| Crystal | Symmetry | System | Method | Remark | Result | expt. |
|---|---|---|---|---|---|---|
| monoclinic In<sub>5</sub>N<sub>2</sub>P<sub>3</sub> | Cm | - | BLYP | - | DOS within ~0.2 eV of E<sub>F</sub> 0.091 states/eV per atom | - |
| tetragonal lanthanum nickel borocarbide (LaNi<sub>2</sub>B<sub>2</sub>C) | I4/mmm | - | PBEsol | - | ρλ along the c-axis 18.84 10⁻¹⁶ Ω m² | - |
| hexagonal-diamond germanium | - | uniaxial strain ε = +0.5% along [11-20] | GFN1-xTB (tight binding) | without LO-TO splitting | highest optical phonon frequency at Γ 231 cm^-1 | unstrained Ge (4-layer polytype, P63/mmc): highest zone-centre phonon 299 cm⁻¹ (powder, Raman) |
| tetragonal KLuCo<sub>2</sub>F<sub>8</sub> | I422 | - | PBE+U | - | E<sub>f</sub> -3.14 eV per atom | - |
| monoclinic Mn<sub>2</sub>STe | Pm | uniaxial strain ε = +1.5% along [100] | HSE06 | - | calculated electronic band gap 1.18 eV | - |
| tetragonal calcium zirconate (CaZrO<sub>3</sub>) | P4mm | - | AM05 | doubtful | orientationally averaged effective hole mass (harmonic average) 1.624 m_e | - |
| CsCl-type ruthenium aluminide | - | - | revPBE | - | E<sub>f</sub> -0.62 eV per atom | formation enthalpy -120 kJ/mol |
| HfTiAg | I4mm | +1% biaxial strain in the (100) plane | r2SCAN | - | DOS within ~0.2 eV of E<sub>F</sub> 0.430 states/eV per atom; mean carrier speed at the Fermi energy 4.432 10⁵ m/s | - |
| Y2ScInN4 | Cm | -2% biaxial strain in the (001) plane | PBEsol | - | a-axis length 10.80 angstrom; b-axis lattice constant 3.277 angstrom; lattice constant c 5.857 angstrom; D<sub>calc</sub> 6.375 g cm⁻³; ⟨d<sub>NN</sub>⟩ 2.264 angstrom; minimum first-shell distance around In 2.278 angstrom | - |
| Ni3Cu3Sn2 | Pmm2 | - | TPSS | - | calculated electronic band gap 0.00 eV | - |
| monoclinic ZrGeSi<sub>2</sub>O<sub>8</sub> | C2/m | under 4 GPa | MS2 | - | CBM effective mass 0.96 m_e | - |
| monoclinic Hg<sub>11</sub>Ga<sub>4</sub>P<sub>4</sub>Cl<sub>16</sub> | C2/m | uniaxial strain ε = -1% along [001] | LDA | - | CBM effective mass 0.49 m_e | - |